| compound | space group | system | functional | remark | result | experimental value |
|---|---|---|---|---|---|---|
| BeGa2S4 | I-4 | - | hybrid DFT (HSE06) | - | theoretical min. direct gap 3.88 eV | - |
| Ga2AlAsTe3 | Cm | - | hybrid DFT (HSE06) | - | theoretical min. direct gap 0.83 eV | - |
| Tl2TeS4 | P21/c | - | hybrid DFT (HSE06) | - | theoretical min. direct gap 1.38 eV | - |
| β-NaGaO2 | - | - | r2SCAN+rVV10 | - | theoretical min. direct gap 3.52 eV | - |
| LiBaSb | P63/mmc | - | hybrid DFT (HSE06) | - | theoretical min. direct gap 1.45 eV; theoretical band gap with SOC 1.05 eV | - |
| Na2SiOS2 | Cmc21 | - | hybrid DFT (HSE06) | - | theoretical min. direct gap 4.85 eV | - |
| Cs4IrO4 | C2/m | - | hybrid DFT (HSE06) | - | theoretical min. direct gap 2.33 eV; theoretical band gap with SOC 2.18 eV | - |
| La3In5O12 | Ia-3d | no spin | hybrid DFT (HSE06) | - | theoretical min. direct gap 3.71 eV; theoretical density 6.61 g/cm³ | - |
| Cs3In2Cl9 | R-3c | - | hybrid DFT (HSE06) | - | theoretical min. direct gap 5.03 eV; theoretical band gap with SOC 5.03 eV; theoretical density 3.41 g/cm³; formation energy with respect to competing phases -14 meV atom⁻¹ | - |
| monoclinic FeAsO4 | P21/c | - | hybrid DFT (HSE06) | - | theoretical min. direct gap 4.14 eV; theoretical band gap with SOC 4.13 eV | - |
| LaCuOSe | P4/nmm | - | hybrid DFT (HSE06) | - | theoretical min. direct gap 2.72 eV | band gap 2.8 eV (ZrCuSiAs type) |
| Sr6Ge2O | P21/c | - | hybrid DFT (HSE06) | - | theoretical min. direct gap 0.73 eV | - |
| Li2SnS3 | C2/c | - | hybrid DFT (HSE06) | - | theoretical min. direct gap 2.35 eV; theoretical band gap with SOC 2.30 eV | band gap 2.38 eV, band gap 2.38 eV (monoclinic) |
| NaScP2S6 | Fdd2 | - | hybrid DFT (HSE06) | - | theoretical min. direct gap 3.86 eV; theoretical density 2.06 g/cm³; formation energy with respect to competing phases -41 meV atom⁻¹ | - |
| Ce2ThO6 | Immm | - | hybrid DFT (HSE06) | - | theoretical min. direct gap 3.55 eV | - |
| Ti3GeO8 | C222 | - | hybrid DFT (HSE06) | - | theoretical min. direct gap 4.07 eV; theoretical density 4.29 g/cm³; formation energy with respect to competing phases 27 meV atom⁻¹ | - |
| ZnZrNb2O8 | P2 | - | hybrid DFT (HSE06) | - | theoretical min. direct gap 4.92 eV; theoretical band gap with SOC 4.85 eV | - |
| InTa7O19 | P-6c2 | - | hybrid DFT (HSE06) | - | theoretical min. direct gap 3.65 eV; theoretical band gap with SOC 3.57 eV | - |
| CaZn2N2 | P-3m1 | - | HSE06+D3 | - | theoretical min. direct gap 2.09 eV; theoretical density 5.57 g/cm³; formation energy with respect to competing phases -116 meV atom⁻¹ | band gap 1.9 eV (crystalline CaZn2N2, powder, 300 K, optical absorption) |
| Bi3InS6 | P21/m | - | hybrid DFT (HSE06) | - | theoretical min. direct gap 2.13 eV; theoretical band gap with SOC 1.66 eV | - |
| Cu2ZnSiTe4 | I-42m | - | HSE06+D3 | - | theoretical min. direct gap 1.31 eV; theoretical band gap with SOC 0.95 eV; theoretical density 5.95 g/cm³; formation energy with respect to competing phases -6 meV atom⁻¹ | band gap 1.47 eV (tetragonal), density 5.77 g/cm³ (stannite, 300 K, X-ray) |
| Sr3ZnNb2O9 | P-3m1 | - | hybrid DFT (HSE06) | - | theoretical min. direct gap 4.62 eV | - |
| CaCu2O2 | I41/amd | - | hybrid DFT (HSE06) | - | theoretical min. direct gap 2.75 eV | - |
| CsNdO2 | P63/mmc | - | hybrid DFT (HSE06) | 4f levels left out | theoretical min. direct gap 4.31 eV; theoretical band gap with SOC 4.20 eV | - |
| BiScSe | Pnma | - | hybrid DFT (HSE06) | - | theoretical min. direct gap 1.12 eV; theoretical band gap with SOC 0.40 eV | - |
| Ba2AgO3 | Cmcm | - | hybrid DFT (HSE06) | - | theoretical min. direct gap 2.15 eV | - |
| 15R-ZnS | - | - | hybrid DFT (HSE06) | - | theoretical min. direct gap 3.34 eV; theoretical density 4.05 g/cm³; formation energy with respect to competing phases -603 meV atom⁻¹ | ZnS (hexagonal, P63mc): density 4.089 g/cm³ (single crystal, 298 K); ZnS (zincblende, F-43m): band gap 3.68 eV (300 K) |
| 6H-RbMgF3 | - | - | hybrid DFT (HSE06) | - | theoretical min. direct gap 9.43 eV | - |
| RbIn3S5 | P2/m | - | hybrid DFT (HSE06) | - | theoretical min. direct gap 2.11 eV | - |
| CaAl2H8 | P21/c | - | hybrid DFT (HSE06) | - | theoretical min. direct gap 4.16 eV; theoretical density 1.57 g/cm³; formation energy with respect to competing phases 29 meV atom⁻¹ | - |
| Bi3PdGe6O18 | P1 | - | hybrid DFT (HSE06) | - | theoretical min. direct gap 2.27 eV | - |
| anhydrous carnotite (KUVO6) | - | - | hybrid DFT (HSE06) | - | theoretical min. direct gap 3.88 eV | - |